| compound | symmetry | case | measured | method | remark | result |
|---|---|---|---|---|---|---|
| TaCrCN | P3m1 | lattice parameters set to TaMoCN values | - | PBE | - | density of states N(E) averaged over approximately E$_F$ ± 0.2 eV 0.506 states/eV per atom; mean carrier speed at the Fermi energy 2.273 10⁵ m/s |
| Be4SeTe3 | P-4m2 | - | - | PBE | - | calculated band gap 1.86 eV |
| zirconium(IV) sulfide | - | two-dimensional (2D) nanosheet | - | PBEsol | - | average in-plane Young's modulus of the sheet 75.48 N/m |
| Cd2SSe | P4/nmm | at 1.5 GPa | - | rVV10 | - | crystallographic density D$_x$ 6.308 g cm⁻³; average nearest-neighbor distance 2.735 Å; mean bond length between the Cd site and its 3 nearest neighbours 2.778 Å |
| Sn$_2$WSiO$_8$ | R3m | - | - | HSE06@PBE | - | calculated lowest direct bandgap 3.370 eV |
| AgCuF$_2$ | P4/mmm | - | - | r2SCAN+D3(BJ) | doubtful: it includes the strain energy of another functional's geometry | formation energy -0.96 eV per atom |
| Sn$_4$Ge$_3$Si$_5$ | Cm | under 6 GPa pressure | - | PBEsol+D3(BJ) | - | calculated band gap 0.00 eV |
| NbGe$_2$Sb | R3m | lattice parameters set to VGe$_2$Sb values | - | RPBE | - | density of states N(E) averaged over approximately E$_F$ ± 0.2 eV 0.590 states/eV per atom; mean carrier speed at the Fermi energy 3.421 10⁵ m/s |
| Ge$_2$Si$_5$C$_5$ | Cm | under 4 GPa pressure | - | r²SCAN | - | average nearest-neighbor distance 1.820 Å |
| SnGe2Si2 | Cm | -2% biaxial strain in the (100) plane | - | GFN1-xTB (tight binding) | - | volume 24.1 Å³/atom |
| ordered Zr$_{0.5}$Ti$_{0.5}$Ge | Pmma | - | - | PBEsol | - | lattice parameter along the a axis 7.607 Å; unit cell dimension b 3.811 Å; cell length c 4.726 Å; crystallographic density D$_x$ 6.893 g cm⁻³; average nearest-neighbor distance 2.693 Å; d$_{min}$(Ge–first shell) 2.693 Å |
| ordered Ta$_{0.25}$Nb$_{0.75}$P | Pm | - | - | AM05 | - | calculated band gap 0.00 eV |
| TlAlH$_4$ | I4/mcm | +3% biaxial strain parallel to (001) | - | PW91 | - | volume 12.4 Å³/atom |
| Ti$_3$CoB$_8$ | P6/mmm | - | - | PBE | - | volume 8.2 Å³/atom |
| Hf5CN4 | R-3m | - | - | PET-MAD-S 1.6 (machine-learned potential) | - | volume 11.8 Å³/atom |
| WMo3C4 | P63/mmc | +1.2% biaxial strain in the (0001) plane | - | r²SCAN | - | density of states N(E) averaged over approximately E$_F$ ± 0.4 eV 0.350 states/eV per atom; strain-induced change in total energy 6.226 meV atom⁻¹; mean in-plane stress σ$_∥$ (positive = tensile) 7.739 GPa |
| matlockite (PbFCl) | P4/nmm | -2.25% biaxial strain in (001), no Poisson relaxation | unstrained PbFCl (P4/nmm): band gap 5.2 eV (single crystal, reflection spectroscopy) | HSE06 | - | calculated band gap 4.45 eV |
| V2Ni | Fm-3m | at 6 GPa | - | PBE | - | lowest optical phonon frequency at Γ (imaginary shown as negative) 233.6 1/cm |
| ordered Hf$_{0.25}$Zr$_{0.75}$O$_2$ | P$\bar{4}$m2 | - | - | PBEsol | - | electron effective mass 0.82 m_0 |
| ordered Si$_{0.5}$Ge$_{0.5}$O$_2$ | P2$_1$2$_1$2 | - | - | PBE | - | formation energy -2.04 eV per atom |
| ordered NiGe$_{0.25}$Si$_{0.75}$ | Pm | under 4 GPa pressure | - | PBE | - | lattice parameter along the a axis 5.217 Å; unit cell dimension b 3.346 Å; cell length c 5.638 Å; crystallographic density D$_x$ 6.608 g cm⁻³; average nearest-neighbor distance 2.290 Å; d$_{min}$(Si–first shell) 2.269 Å |
| Sc2AlP3 | P-6m2 | at 7.5 GPa | - | r²SCAN | - | volume 17.2 Å³/atom |
| ordered Cd$_{0.75}$Zn$_{0.25}$S | Pm | - | - | PBE | - | electron effective mass 0.14 m_0 |
| cubic Laves phase CaPd$_2$ | - | under 8 GPa pressure | - | MACE-MPA-0 (machine-learned potential) | without LO-TO splitting | highest phonon wavenumber at q = 0 (without LO–TO splitting) 264 1/cm |